1. CuFe2Se3 (Pnma): Meep, on r²SCAN with the gap of HSE06 wire-grid extinction ratio at 193 nm 38.2 dB, wire-grid transmittance at 193 nm 29 %
2. MnFe3Ga (P2_1/m), (0 1 1)-oriented surface: DFT-r2SCAN work function 3.95 eV
3. Ba3Al6Si2O16 (C2): DFT-r2SCAN energy above competing phases 37 meV/atom
4. Ta5As4 (I4/m): r²SCAN+rVV10 magnetic moment 0.00 μB per atom
5. DyTaN2Se (P3m1): DFT-r2SCAN (remark: 4f moments left out) magnetic moment 0.00 μB per atom
6. Y2Sc3Se5 (R-3m): r²SCAN with the coupling to phonons Sommerfeld coefficient γ in r2SCAN 27.81 mJ/(mol K²)
7. V6FeSi (Pm-3): DFT-r2SCAN density 6.42 g/cm³, energy above competing phases 17 meV/atom, cohesive energy 4.95 eV/atom, states at Fermi level 0.87 per eV per atom
8. cubic SrMnO3: r²SCAN+U with independent particles and r²SCAN+U's gap spread of the onset of absorption between polarisations 0.00 eV, electronic permittivity by independent particles 8.76, absorption coefficient at 589 nm 31.60 per μm, limiting solar efficiency of a film 50 nm thick 14.7 %; vs observed: electronic permittivity 7.6 (cubic perovskite, ceramic, 300 K, infrared reflectivity above the phonon frequencies)
9. In3Ga2Al5Sb8As2 (P1), (1 0 2)-oriented surface: DFT-r2SCAN surface energy 0.59 J/m²
10. CuSF (P-1): DFT-r2SCAN density 4.49 g/cm³, energy above competing phases 49 meV/atom, cohesive energy 3.52 eV/atom, states at Fermi level 0.21 per eV per atom
11. Hf(TeO3)2 (R-3): r²SCAN+rVV10 bulk modulus 17 GPa
12. NaScTi2O6 (R-3): PBE0 formation energy -3.13 eV per atom